Simulation summary

- Al2Ni3PdHf2 (P-4m2): PBEsol formation energy from the elements -0.7 eV atom⁻¹
- Cd4Se3Te (R-3m): HISS computed energy band gap 0.0 eV
- Nb4CN (Cmmm): r2SCAN+D3(BJ)-ATM formation energy from the elements -0.8 eV atom⁻¹
- MoZrSe3Te (P3m1), [1-100], [0001] shear strain component = +3%: r2SCAN+rVV10 wavenumber of the lowest-lying optical phonon at the Brillouin zone centre (negative if imaginary) 20.01 1/cm
- BaZn2O3 (Immm): LDA computed energy band gap 1.5 eV
- Ga2In2AsP3 (C2): LDA formation energy from the elements -0.3 eV atom⁻¹
- Nb2O3 (C2/c): SCAN DOS within ~0.2 eV of E_F 0.255 states/eV per atom
- WRuCu2 (Cmcm): PET-MAD-S 1.6 (machine-learned potential) atomic volume 13 Å^3/atom
- SnZrBa4O8 (Cmmm): r2SCAN atomic volume 17 Å^3/atom
- Na2Rb3I5 (Immm): PET-OMat-S (machine-learned potential) formation energy from the elements -1.5 eV atom⁻¹
- InCu3Mg4 (P4/mmm): PBEsol formation energy from the elements 0.0 eV atom⁻¹
- MgTe (Pmmn): DD-RSH-CAM computed E_g^dir 3.718 eV; vs experimental value: MgTe (F-43m): band gap 3.6 eV
- Sn4SSe2Te (C2/m): PET-OMAD-S (machine-learned potential) Voigt–Reuss–Hill shear modulus 23.48 GPa, Young's modulus (Voigt–Reuss–Hill average) 60.88 GPa, Poisson's ratio (Hill) 0.297, v_L (polycrystal) 3.631 km s⁻¹, transverse acoustic velocity v_T in polycrystalline form 1.953 km s⁻¹, Debye characteristic temperature from elastic data 217.1 K
- Zn2Ag (P-3m1): PBEsol DOS within ~0.2 eV of E_F 0.246 states/eV per atom, mean Fermi speed 12.29 10⁵ m/s, Voigt–Reuss–Hill shear modulus 27.53 GPa, Young's modulus (Voigt–Reuss–Hill average) 75.82 GPa, elastic stiffness c11 143.8 GPa, elastic stiffness c12 88.67 GPa
- LuYLi6As4 (C2/m): N12 energy relative to the composition-weighted average of Li3YAs2 and Li3LuAs2 in their P-3m1 forms 0.655 meV/atom
- Ag4CaP2 (Cmmm), +0.8% biaxial strain parallel to (001): HSE06 atomic volume 19 Å^3/atom
- AlRbAsH (P3m1): evGW@r2SCAN computed energy band gap 3.7 eV
- Ti2SrN3 (Immm): HSE03 DOS within ~0.2 eV of E_F 0.300 states/eV per atom
- InV2 (I4/mmm), -2% biaxial strain parallel to (001): r2SCAN wavenumber of the lowest-lying optical phonon at the Brillouin zone centre (negative if imaginary) 166.4 1/cm
- AlAgSiS4 (I-4): PBEsol directionally averaged hole effective mass (harmonic mean) 1.015 m0, Voigt–Reuss–Hill shear modulus 23.56 GPa, Young's modulus (Voigt–Reuss–Hill average) 59.65 GPa, elastic stiffness c11 63.19 GPa, elastic stiffness c12 25.90 GPa
- GaMg2PN4 (Pmn21), (001) plane strained biaxially by +1.6%, remaining dimensions unchanged: PBEsol strain energy 6.765 meV/atom, average in-plane normal stress (+ tensile, − compressive) 5.922 GPa
- MoSnS4 (Pm): rVV10 DOS within ~0.2 eV of E_F 0.409 states/eV per atom, Voigt–Reuss–Hill shear modulus 16.52 GPa, Young's modulus (Voigt–Reuss–Hill average) 43.02 GPa, Poisson's ratio (Hill) 0.302
- TaVMn2 (Cmmm): PBEsol+DMFT maximum long-time d-shell magnetic moment in the paramagnetic phase 0.111 Bohr magnetons, max. d-shell μ_inst 1.847 Bohr magnetons, quasiparticle mass enhancement 1/Z 1.224
- macedonite (TiPbO3), uniaxially strained by +0.75% along [110]: PBEsol strain energy 0.363 meV/atom, uniaxial normal stress (compression negative) 1.134 GPa
- ZnMg3CdS2Te3 (Cm): r2SCAN low-frequency dielectric constant 9
- OsSrCs2O6 (Fm-3m): LDA formation energy from the elements -2.0 eV atom⁻¹
- Ni4LaSi (Cmmm): LDA formation energy from the elements -0.6 eV atom⁻¹
- AgZr4InC2 (P-6m2): HSEsol computed energy band gap 0.0 eV
- InCu2TlCl6 (R-3), at 2 GPa: vdW-DF-cx (remark: doubtful: it relaxed to a cell whose proportions differ from the given one's by over 8%) wavenumber of the lowest-lying optical phonon at the Brillouin zone centre (negative if imaginary) -32.18 1/cm
- InAgZn (P-6m2): PBEsol wavenumber of the lowest-lying optical phonon at the Brillouin zone centre (negative if imaginary) 25.72 1/cm
- CuNiRhHf (Pmmm), -1.6% biaxial strain parallel to (001): r2SCAN wavenumber of the lowest-lying optical phonon at the Brillouin zone centre (negative if imaginary) 128.1 1/cm
- ZnCuCoZr (F-43m): HSE06 wavenumber of the lowest-lying optical phonon at the Brillouin zone centre (negative if imaginary) 159.1 1/cm